Formula & Symmetry & System & Functional & Remark & Highest-frequency Γ mode without LO–TO splitting [1/cm] & observed \\
\hline
ZnInCd3 & Cm & on the lattice of ZnInGa3 & HSE06 & without LO-TO splitting & 271 & - \\
LaCd3Al2 & P6/mmm & - & PET-OMat-S (machine-learned potential) & without LO-TO splitting & 277 & - \\
TiGe3O8 & P2/m & - & r2SCAN & without LO-TO splitting & 844 & - \\
SrRu2GeAs & I4mm & - & PBEsol & without LO-TO splitting & 281 & - \\
pyrite-type silicon(IV) oxide & Pa-3 & at 3 GPa & r2SCAN & without LO-TO splitting & 840 & SiO2 (P42/mnm) at ambient pressure: highest zone-centre phonon = 966.2 cm⁻¹ (Raman) \\
Mg3Mn2HgSe6 & P3m1 & - & PBEsol & not the ground state; without LO-TO splitting & 306 & - \\
C & Fd-3m & -2.4% uniaxial strain along [111] & r2SCAN & without LO-TO splitting & 1397 & unstrained C (diamond, Fd-3m): highest zone-centre phonon = 1332 cm⁻¹ (single crystal, Raman) \\
BeZn2CdS4 & P-42m & - & r2SCAN & without LO-TO splitting & 471 & - \\
Sn2Pt2S7Te & Cm & - & HSE06 & without LO-TO splitting & 345 & - \\
CuGaGe & P4/nmm & - & PET-MAD-S 1.6 (machine-learned potential) & without LO-TO splitting & 211 & - \\
InTlBi2 & I-42d & - & PET-MAD-S 1.6 (machine-learned potential) & without LO-TO splitting & 142 & - \\
33R-SiC & R3m & +1% biaxial strain in the (11-20) plane, other dimensions held & r2SCAN & without LO-TO splitting & 943 & unstrained SiC (3C (zinc blende), F-43m): highest zone-centre phonon = 797.5 cm⁻¹ (292 K, FTIR reflectance) \\
Cs2CaCd2Te4 & C2/m & - & PBEsol & without LO-TO splitting & 190 & - \\
Cd6SnO8 & Fm-3m & - & PBEsol & without LO-TO splitting & 528 & - \\
ZrGe (zirconium monogermanide) & Cmcm & +3% biaxial strain in the (001) plane, other dimensions held & LDA & without LO-TO splitting & 238 & - \\
RbNiPF6 & P3 & - & PBEsol & without LO-TO splitting & 792 & - \\